DFT results

| compound | space group | functional | calculated energy band gap [eV] | experiment |
|---|---|---|---|---|
| NbWS4 | Pmmn, No. 59 | rev-vdW-DF2 | 0.00 | - |
| GaTaO4 | Pnc2 | r2SCAN | 3.98 | GaTaO4 (P2/c): band gap 4.61 eV (powder, diffuse reflectance) |
| wurtzite-stannite Cu2HgGeS4 | Pmn21 | HSE06 with spin-orbit coupling | 1.18 | band gap 1.6 eV (high-temperature orthorhombic) |
| CaSb2Te4 | R-3m, No. 166 | HSE06 | 1.25 | - |